Calculated properties

Ge2ZrTiO6 (I4mm) (under 15 GPa pressure) was studied in MACE-MPA-0 (machine-learned potential), where its volume per atom equals 12.3 Å3/atom.

FePtNi2 (Pmm2) (-4.5% biaxial strain in the (001) plane) was studied in DFT-PBE, where its volume per atom equals 12.0 Å3/atom.

ordered Zr0.25Ti0.75Si (Pm) (-1.2% equibiaxial strain in (100)) was studied in PET-MAD-S 1.6 (machine-learned potential), where its volume per atom equals 15.3 Å3/atom.

Within PBE+U, Lu4GdNi19B6 (P6/mmm) is found to have a volume per atom of 11.9 Å3/atom.

wurtzite zinc telluride (P6_3mc) was studied in DFT-PBEsol, where its volume per atom equals 27.8 Å3/atom. When it is measured, the volume is 27.59 Å³/atom (diffraction).

Ga2Al2SbAs3 (Cm) (+1.5% biaxial strain in the (010) plane) was studied in GFN1-xTB (tight binding), where its volume per atom equals 24.3 Å3/atom.

Within DFT (LDA), L21 MgNi2Sn is found to have a volume per atom of 13.7 Å3/atom. When MgNi2Sn (Fm-3m) is measured, the volume is 14.17 Å³/atom (diffraction).

CaCeFe2O6 (R32) (at 8 GPa) was studied in DFT-PBEsol, where its volume per atom equals 10.2 Å3/atom.

Within PET-OMat-S (machine-learned potential), tetragonal potassium hexafluoroantimonate (P4_2/mcm) is found to have a volume per atom of 17.9 Å3/atom.

YSc2InN4 (P4mm) (-0.75% equibiaxial strain in (001)) was studied in DFT-r2SCAN, where its volume per atom equals 12.5 Å3/atom.

Within AM05, MAX-phase Nb2CGa is found to have a volume per atom of 14.3 Å3/atom.

InGa2BN4 (P3m1) (under 12 GPa pressure) was studied in PET-MAD-S 1.6 (machine-learned potential), where its volume per atom equals 10.4 Å3/atom.

Within PBE+U, Eu2Mg7F18 (P-1) is found to have a volume per atom of 12.2 Å3/atom.

BiSb3Te6 (R3m) (+4.5% equibiaxial strain in (010)) was studied in MACE-MPA-0+D3(BJ) (machine-learned potential), where its volume per atom equals 34.1 Å3/atom.

colquiriite-type LiCaCrF6 (spins antiparallel between neighbouring (0001) planes) was studied in DFT-PBEsol, where its volume per atom equals 12.1 Å3/atom.

PtB (platinum monoboride) (P6_3/mmc) was studied in DFT-r2SCAN, where its volume per atom equals 11.3 Å3/atom. In the lab, it shows a volume of 9.91 Å³/atom (diffraction).

Within DFT-PBE, ordered Sc0.8Al0.2N (I4/mmm) (under 7.5 GPa pressure) is found to have a volume per atom of 10.6 Å3/atom.

Within PET-OMat-S (machine-learned potential), WRu4Ir (Amm2) (uniaxial [100] strain of -3.6%) is found to have a volume per atom of 14.1 Å3/atom.

Cd6S2SeTe3 (Cm) (+2% equibiaxial strain in (001)) was studied in Stillinger-Weber (force field), where its volume per atom equals 30.4 Å3/atom.

Pt5PdGe2Si (Amm2) (under 3 GPa pressure) was studied in PET-OMat-S (machine-learned potential), where its volume per atom equals 15.2 Å3/atom.

L12-ordered Fe3Pt was studied in DFT-r2SCAN, where its volume per atom equals 13.3 Å3/atom. As measured, it has a volume of 12.97 Å³/atom (diffraction).

ordered Sn0.0625Ge0.0625Si0.875 (P-42m) was studied in DFT-PBEsol, where its volume per atom equals 21.0 Å3/atom.

ordered Si0.125Ge0.875 (P3m1) (uniaxial [0001] strain of -1.5%) was studied in GFN1-xTB (tight binding), where its volume per atom equals 23.8 Å3/atom.

wurtzite indium nitride (P6_3mc) was studied in PBEsol+D3(BJ), where its volume per atom equals 15.2 Å3/atom. Experiment gives it a volume of 15.39 Å³/atom (diffraction).